DFT results

N12-SX gives the (110) surface of KBaHgSb [F-43m] (8.7 Å film) a theoretical lowest direct bandgap of 0.752 eV. r²SCAN+rVV10 predicts that the (11-20) surface of Sr2NiCu3Si2 [P3m1] (6.1 Å film) has an electronic density of states near the Fermi level (within about 0.2 eV) of 0.639 states/eV per atom. r²SCAN predicts that Li substituting for Zn in PbCd2ZnSe4 [Cm] (1 in 4) (remark: doubtful) has a net spin magnetic moment per cell of 0.304 Bohr magnetons and a maximum site-projected spin moment of 0.037 Bohr magnetons. Stillinger-Weber (force field) predicts that ordered CdS0.6Te0.4 [Imm2, #44] has a minimum optical phonon frequency ω_min at the Γ point (imaginary modes negative) of 54.51 cm-1. vdW-DF gives CoCu7Al2 [Pm, #6] a net magnetization of 0.08 μB/atom. HSE06 gives ZnSb2(001) surface [P21/c, #14] (film 4.3 angstroms in thickness) a theoretical band gap of 0.82 eV. r²SCAN+rVV10 gives Ti3Cu4Ge2(10-10) surface [P-62m, #189] (film 5.3 angstroms in thickness) an electronic density of states near the Fermi level (within about 0.2 eV) of 0.917 states/eV per atom. PET-MAD-S 1.6 (machine-learned potential) predicts that Mg4GaSn5 [P4/mmm, #123] has a formation enthalpy of -0.04 eV atom⁻¹. PBEsol predicts that PtNi2Cu3(11-20) surface [P3m1, #156] (film 3.9 angstroms in thickness) has a net magnetization of 0.24 μB/atom. r²SCAN+D4 gives the Bi_In defect in Ba9In4N [P-1, #2] (on 1 of 8 sublattice sites) an electronic density of states near the Fermi level (within about 0.4 eV) of 0.877 states/eV per atom. PBEsol predicts that the (11-20) surface of Y4InSnC2 [P-6m2] (8.9 Å film) has a work function φ of 2.72 eV. As measured, bulk LiCl (Fm-3m) has an optical gap of 8.6 eV (lowest absorption peak). LDA predicts that the (101) surface of LiCl [P42/mnm] (10.1 Å film) has a theoretical band gap of 5.45 eV.